Computed values

GGA-PBEsol gives Cr4Al (I4/m) (remark: without LO-TO splitting) a top zone-centre optical mode of 404 1/cm.

HSE gives a (100)-oriented Y2Ni2Ga surface (Immm) (8.3 Å film) an E_vac − EF of 3.5 eV.

PET-OMat-S (machine-learned potential) gives Zr6MnIn2 (P-62m) a mean atomic volume of 22 Å³ per atom.

r²SCAN+rVV10 gives a neutral vacancy on the nickel sublattice in MoPtNi4 (F-43m) (24-atom cell, from the pure elements) a ΔEf of 0.9 eV.

r²SCAN gives palladium at the copper position (next to 6 Co and 6 Cu) in Co3Cu5 (R-3m) (5% Pd) a mean density of states in a window of roughly ±0.4 eV centred on EF of 0.543 states/eV per atom, a spin polarization near EF of -48.76 %, a net spin magnetisation per cell of 21.64 μ_B and a highest spin magnetic moment among all atomic sites of 1.889 μ_B.

r²SCAN+rVV10 gives a 2D sheet of silicon carbide (R3m) (3 layers) (remark: doubtful) an E_vac − E_VBM of 4.6 eV. In the lab, SiC (phase not stated) shows an ionisation energy of 6.5 eV (approximate value).

r²SCAN+rVV10 gives Sb substituting for Si (site 1 of 2) in Y2Si2O7 (P21/m) (1 in 8) a net spin magnetisation per cell of 1 μ_B and a highest spin magnetic moment among all atomic sites of 0.177 μ_B.

AM05 gives W2Mo4AlGa (Pmmm) a mean density of states in a window of roughly ±0.4 eV centred on EF of 0.422 states/eV per atom.

r²SCAN predicts that a (100)-oriented TaNiSi surface (Pnma) (9.2 Å film) has a surface energy σ of 3.1 J/m².

r²SCAN predicts that Zr10Ga6C (P-31m) has a cell length a of 8.115 Å and a c of 5.735 Å.

HSE gives boron at the copper position in delafossite ScCuO2 (R-3m) (1 in 13) a theoretical max. energy gap near EF of 3.486 eV and a theoretical electronic gap between occupied and empty levels of 0.000 eV. Experimentally, undoped ScCuO2 (3-layer polytype, R-3m) has an optical gap of 3.88 eV (powder, UV-vis absorption spectra).

r²SCAN gives a (11-20)-oriented SrAg2Te2 surface (P-3m1) (13.9 Å film) an E_vac − E_VBM of 4.6 eV.

HSE gives the (110) surface of CaAuBi (F-43m) (4.8 Å film) an E_vac − E_VBM of 3.3 eV.

r²SCAN predicts that antimony at the silicon position in Co7Si (Fm-3m) (1 in 4) has a mean density of states in a window of roughly ±0.4 eV centred on EF of 0.746 states/eV per atom, a spin polarization near EF of -51.39 % and a highest spin magnetic moment among all atomic sites of 1.908 μ_B.

SCAN+rVV10 gives oxygen at the sulfur position in 1T-tantalum disulfide (5.56% O) (remark: doubtful: the cells may differ in a second way, such as a distortion that only some of them made, so their differences needn't come from the stated change) a mean density of states in a window of roughly ±0.4 eV centred on EF of 0.358 states/eV per atom.

GGA-PBEsol predicts that Rh2Pd13 (P-1) has a cell length a of 4.730 Å, a unit cell dimension b of 6.111 Å and a c of 8.190 Å.

PET-OMat-S (machine-learned potential) gives CaLaCo4Ge4 (P4/mmm) (remark: without LO-TO splitting) a top zone-centre optical mode of 283 1/cm.

r²SCAN+rVV10 predicts that Cs2KNiF6 (Fm-3m) has a mean density of states in a window of roughly ±0.4 eV centred on EF of 0.278 states/eV per atom, a spin polarization near EF of 99.80 % and a highest spin magnetic moment among all atomic sites of 0.950 μ_B.

GGA-PBEsol predicts that a (11-20)-oriented HfNb2WN4 surface (P-6m2) (4.5 Å film) has a surface energy σ of 2.4 J/m².

r²SCAN gives a (001)-oriented Sr2PdIn2 surface (C2/m) (11.0 Å film) a surface energy σ of 0.7 J/m².

LDA gives PbGeN6Br2 (Pm) an average electron effective mass of 0.54 m_e.

HSE12 predicts that iridium at the platinum position in Mg6Rh2Pt (P-3m1) (1 in 4) has a mean density of states in a window of roughly ±0.4 eV centred on EF of 0.197 states/eV per atom.

vdW-DF-C09 predicts that HfZrMoO6 (Cm) (remark: doubtful: it includes the strain energy of another functional's geometry) has a ΔE_mix vs. C2/m Zr2MoO6 and C2/m Hf2MoO6 of -0.042 meV/atom.

HSE12s predicts that La6CO5 (C2/m) has a mean density of states in a window of roughly ±0.4 eV centred on EF of 0.289 states/eV per atom.

HSE12s predicts that HfZrW4 (F-43m) has a mean density of states in a window of roughly ±0.4 eV centred on EF of 0.332 states/eV per atom.

HSE gives LiCu2Ag2Zn4 (Immm) an enthalpy of formation of -0.1 eV atom⁻¹.

SevenNet-l3i5+D3(BJ) (machine-learned potential) predicts that BaSr4Au2O8 (I4/mmm) has a Debye temperature ΘD from the average sound velocity of 287.6 K.

r²SCAN predicts that Cr5Al (Cmmm) (remark: doubtful) has a magnetic moment of 0.5 μB per atom.

r²SCAN+D3(BJ) predicts that a 2D sheet of InGeTe3 (P-31m) (2 layers) has an energy of cleavage of 0.3 J/m².

SOGGA predicts that a (110)-oriented SrSbS2I surface (P21/m) (4.2 Å film) has a theoretical E_gap of 2.2 eV.

GGA-PBEsol predicts that a neutral Rb vacancy in Rb2RhF6 (P-3m1) (27-atom cell, from the pure elements) has a ΔEf of 4.9 eV.

PBEsol+D3(BJ) predicts that antimony at the zinc position (site 1 of 4) in Cd2Zn4SeTe5 (P1) (1 in 8) (remark: doubtful: it includes the strain energy of another functional's geometry) has a substitution energy E_sub of 2.1 eV.